DFT results

Within BLYP, EuKGeS₄ [P2₁] is found to have a spin moment per Eu atom of 6.41 μ_B.
rhombohedral diantimony tritelluride was studied in vdW-DF3-opt2, where its bulk modulus B equals 36 GPa. Experimentally, it has a bulk modulus of 36.1 GPa (alpha, rhombohedral, powder, equation of state from earlier experiments).
Within PBEsol, B1 manganous oxide is found to have a heat of formation of -1.2 eV/atom. Experiment gives MnO (Fm-3m) a formation enthalpy of -385.22 kJ/mol (manganosite, 298 K, calorimetry).
Within B3LYP, NbS2Cl2 [C2/m] (remark: it relaxed far from the starting structure) is found to have an average volume per atom of 38 Å^3/atom. Measurements on it find a volume of 21.90 Å³/atom (diffraction).
Ir2S3 [Pbcn] was studied in vdW-DF3-opt2, where its lattice parameter a equals 8.493 Å, its cell length b equals 6.037 Å and its lattice constant c equals 6.169 Å.
Within r2SCAN, α-zirconium monosilicide [Pnma] is found to have a lattice parameter a of 7.014 Å and a cell length b of 3.789 Å. When it is measured, a = 6.993, b = 3.784, c = 5.3 Å (powder, Debye-Scherrer XRD, on the paper's own axes).
Within PBE0, caesium silver antimony chloride double perovskite [Fm3̄m] is found to have a calculated VBM–CBM gap of 2.9 eV.
L12 LuPt3 [Pm-3m] was studied in r2SCAN+D4, where its lattice parameter a equals 4.040 Å. As measured, it has a = 4.027 Å (X-ray powder diffraction).
honeycomb lithium iridate was studied in r2SCAN, where its average volume per atom equals 9 Å^3/atom.
Within B3LYP, rock-salt yttrium(III) nitride [Fm3̄m] (at the r²SCAN equilibrium geometry) is found to have a calculated minimum vertical gap between the valence and conduction bands of 2.02 eV. As measured, it has a smallest direct gap of 1.45 eV (powder, optical absorption edge).
tetragonal bismuth(III) oxybromide [P4/nmm] was studied in RPBE (remark: it relaxed far from the starting structure; the highest polar mode's), where its zone-center transverse-optic mode frequency ωTO equals 460 1/cm.
Within r2SCAN, corrected for spin-orbit coupling, chalcopyrite copper indium ditelluride is found to have a calculated minimum vertical gap between the valence and conduction bands of 0.25 eV. When it is measured, the band gap is 0.96 eV.
KOs2O6 [Fd-3m] was studied in r2SCAN (remark: in its own antiferromagnetic order), where its net magnetization equals 0.0 μB per atom.
alpha-ThSi2-type lanthanum disilicide was studied in r2SCAN+D3, where its lattice parameter a equals 4.346 Å and its lattice constant c equals 13.633 Å. As measured, it has a = 4.31, c = 13.8 Å (β, α-ThSi2 type).
RbPb2Cl5 [P21/c] was studied in r2SCAN, where its atomisation energy per atom equals 3.25 eV/atom.
Nb₂Mg₄O₉ [P3̄c1] was studied in r2SCANh, where its lattice parameter a equals 5.145 Å and its lattice constant c equals 13.974 Å. In the lab, it shows a = 5.171 Å (Nb2Mn4O9 type).
Bi₃CsSe₅ [Pnma] was studied in r2SCAN+rVV10, corrected for spin-orbit coupling, where its heat of formation equals -0.6 eV/atom.
RuGa2 [Fddd] was studied in r2SCAN, where its average volume per atom equals 14 Å^3/atom.
Within HSE06+D3, BiMn2O5 [Pbam] is found to have a bulk modulus B of 155 GPa. As measured, it has a bulk modulus of 138 GPa (synchrotron powder XRD in diamond anvil cell).
Within rVV10, tetragonal dimanganese antimonide is found to have a heat of formation of 0.1 eV/atom. Experiment gives it a formation enthalpy of -7.8 kcal/mol (298 K).
Within LAK, diamond (carbon) is found to have a bulk modulus B of 438 GPa. As measured, it has a bulk modulus of 443 GPa (diamond, polycrystal, CVD diamond).
Within optB88-vdW, KLuW2O8 [C2/c] is found to have an average volume per atom of 13 Å^3/atom. When it is measured, the volume is 12.78 Å³/atom (293 K, diffraction).
monoclinic CaSi₂O₅ was studied in PBE+D3, where its bulk modulus B equals 168 GPa. In experiments on it, the bulk modulus is 178.2 GPa (titanite structure, A2/a, isothermal, high-pressure phase, K' fixed at 4, high-pressure X-ray diffraction).
SnSr₂S₃F₂ [Pnma] (at the r²SCAN equilibrium geometry) was studied in G0W0@r2SCAN, where its calculated VBM–CBM gap equals 4.0 eV. Measurements on SnSr2S3F2 (orthorhombic) find a band gap of 3.06 eV.
NH6AsO4 [I-42d] was studied in B3LYP, where its calculated VBM–CBM gap equals 6.4 eV.
L12 Pt₃Fe was studied in BEEF-vdW (remark: in its own antiferromagnetic order), where its net magnetization equals 0.0 μB per atom. As measured, Fe0.25Pt0.75 (alloy, Fm-3m) has a saturation moment per atom of 0.94 μB (4.2 K, magnetization).
inyoite (CaB₃O₃(OH)₅·4H₂O) was studied in LAK, where its bulk modulus B equals 34 GPa.
3C-SiC [F-43m] was studied in PBE, where its longitudinal elastic wave velocity equals 12.1 km/s, its vT equals 7.66 km/s and its Debye temp. equals 1135 K. When it is measured, the longitudinal speed of sound is 11.2 km/s (cubic) and the Debye temperature is 1200 K (3C, 300 K). When SiC (phase not stated) is measured, the transverse speed of sound is 7.27 km/s.
cubanite (CuFe2S3) [Pnma] was studied in revPBE+D3 (remark: D3 may have made this false; it relaxed far from the starting structure), where its heat of formation equals -0.5 eV/atom.
iridium(IV) selenide [Pnma] was studied in LDA, where its heat of formation equals -0.4 eV/atom.
europium(II) titanate [Pm3̄m] was studied in RPBE, where its heat of formation equals -2.9 eV/atom.
Within vdW-DF-cx, Pt₃Ta [P2₁/m] is found to have a lattice parameter a of 4.879 Å, a cell length b of 5.546 Å, a lattice constant c of 9.295 Å and an angle between the a and c axes of 100.62 °.